rock-salt cobalt monoxide; r2SCAN0 (remark: in its own antiferromagnetic order); magnetic moment: 0.00 Bohr magnetons per atom
cubic strontium germanate (SrGeO$_3$) (Pm$\bar{3}$m, No. 221); r2SCAN0; high-frequency dielectric constant: 3.73
trigonal CaZn$_2$P$_2$ (P$\bar{3}$m1, No. 164); r2SCAN+rVV10; cell length a: 4.000 Å; c-axis length: 6.780 Å [lab value: a = 4.038, c = 6.836 Å (trigonal P-3m1 Zintl phase, powder X-ray diffraction refinement)]
monoclinic potassium metasilicate (K$_2$SiO$_3$) (P2$_1$/c, No. 14); PET-MAD (a learned potential that was trained on r2SCAN), at its own relaxed structure and not DFT's; formation enthalpy: -2.54 eV per atom [lab value: K2SiO3 (phase not stated): formation enthalpy = -365.9 kcal/mol (298 K)]
Ruddlesden-Popper strontium orthotitanate; PBE0 (remark: the highest of several in any direction); LO(Γ) frequency: 730 cm^-1
D019 yttrium trialuminide; PET-MAD (a learned potential that was trained on r2SCAN), at its own relaxed structure and not DFT's; formation enthalpy: -0.47 eV per atom [lab value: formation enthalpy = -185.6 kJ/mol (Calvet calorimetry)]
Nb3Br8 (R-3m); revPBE (remark: it relaxed far from the starting structure; the highest polar mode's); ν$_{TO}$(Γ): 287 cm^-1
A15 vanadium-gallium; RPBE; longitudinal sound speed: 5.67 km s⁻¹; shear wave velocity: 2.46 km s⁻¹; T$_{Debye}$: 337 K [lab value: Debye temperature = 310 K (A15, calorimetric)]
FeB-type hafnium monosilicide; AM05; formation enthalpy: -0.93 eV per atom [lab value: formation enthalpy = -34 kcal/mol (298 K, listed as formation energy)]
antifluorite Li2S (Fm-3m); rVV10; atomic volume: 15.4 Å3/atom [lab value: volume = 15.62 Å³/atom (diffraction)]
γ-germanium(IV) nitride (Fd$\bar{3}$m, No. 227); PET-OMAD, Reuss's bound at 300 K, on a structure that the potential relaxed and DFT didn't; bulk elastic modulus: 220 GPa [lab value: bulk modulus = 295 GPa (γ, spinel, equation of state)]
Rh2O3 (R-3c), on the r2SCAN structure; an optimally tuned hybrid with spin-orbit coupling; theoretical minimum direct band gap: 1.72 eV [lab value: Rh2O3 (III, Pbca): band gap = 1.2 eV]
cubic rubidium hexabromostannate; optB86b-vdW; atomic volume: 33.4 Å3/atom
rutile nickel(II) fluoride (P4$_2$/mnm, No. 136); MS2; cell length a: 4.659 Å; c-axis length: 3.066 Å [lab value: a = 4.65, c = 3.084 Å (diffraction)]
cubic Laves phase GdAl$_2$; HSE06+D3; magnetic moment: 2.46 Bohr magnetons per atom [lab value: saturation moment per atom = 2.32 μB (C15)]
tetragonal potassium hydrogen difluoride; r2SCAN+rVV10; atomic volume: 12.9 Å3/atom [lab value: volume = 13.68 Å³/atom (diffraction)]